Q: What does rev-vdW-DF2 give for WMoP₂Cl₂ in P6̄m2?
A: The formation energy is -0.09 eV/atom.

Q: What does SevenNet-0 (machine-learned potential) give for Hf₂Zr₃O₁₀ in R3̄m (at a pressure of 8 GPa)?
A: The volume is 10.8 Å³/atom.

Task: estimate the PBE result for InBSb2 in P-4m2 (-1% biaxial strain in the (001) plane).
Answer: strain normal to the (001) plane 0.794 %

Q: What does MS2 give for FeB in Pnma (-3% uniaxial strain along [100])?
A: The density of states within about 0.2 eV of the Fermi level is 0.515 states/eV per atom, the spin polarisation near the Fermi level is -66.67 % and the largest spin moment on one atom is 1.164 μB.
Experiment gives unstrained FeB (Pnma) an ordered moment of 1.1 μB (for Fe, 4 K, magnetisation).

Q: What does BLYP give for CdMg₄S₅ in R3m?
A: The volume is 25.0 Å³/atom.

Q: What does PET-MAD-S 1.6 (machine-learned potential) give for ScInN₂ in R3̄m?
A: The bulk modulus is 193 GPa.

Q: What does PBE give for KMo2AgC2 in P-6m2?
A: The lattice constant a is 3.157 Å, the lattice constant c is 10.96 Å, the density is 6.372 g/cm³, the mean distance to the nearest neighbour is 2.323 Å, the shortest distance from K to its first shell of neighbours is 2.906 Å and the longest distance from K to its first shell of neighbours is 3.157 Å.

Q: What does PBEsol give for SnSi4C5 in I-4m2 (at 10 GPa)?
A: The change in volume is -4.426 %.

Q: What does PBEsol give for Cr₂VTe₄ in C2/m?
A: The shortest distance from Cr to its first shell of neighbours is 2.666 Å and the longest distance from Cr to its first shell of neighbours is 2.979 Å.

Task: estimate the SevenNet-l3i5+D3(BJ) (machine-learned potential) result for BaAgAs in P63/mmc (+1.5% uniaxial strain along [0001]).
Answer: volume 27.6 Å³/atom
Measurements on unstrained BaAgAs (P63/mmc) find a volume of 27.32 Å³/atom (diffraction).

Task: estimate the HSE06@PBE result for InGaAl₂AsP₂Sb in Pm (+0.75% [001]/[010] shear strain).
Answer: calculated smallest direct gap 0.941 eV

Task: estimate the PBEsol result for Cd₃Mg₃S₅Se in P3m1.
Answer: hole mass (harmonic mean over directions) 0.525 m_e, shear modulus (Hill average) 17.18 GPa, Young's modulus (Hill average) 46.90 GPa, elastic constant C11 83.06 GPa and elastic constant C12 50.17 GPa

Task: estimate the PBE result for Hf₂Ti₃N₅ in R3̄m (+2.4% [0001] uniaxial strain).
Answer: density of states within about 0.2 eV of the Fermi level 0.383 states/eV per atom

Task: estimate the r2SCAN result for a two-dimensional crystal of HfVSe₂Te₂.
Answer: net magnetic moment 0.25 μB/atom

Q: What does PBE give for ScInAl₄N₆ in Cm?
A: The shortest distance from N to its first shell of neighbours is 1.896 Å and the longest distance from N to its first shell of neighbours is 2.217 Å.

Task: estimate the PBE result for YSc₃In₃N₇ in R3m.
Answer: calculated band gap 0.84 eV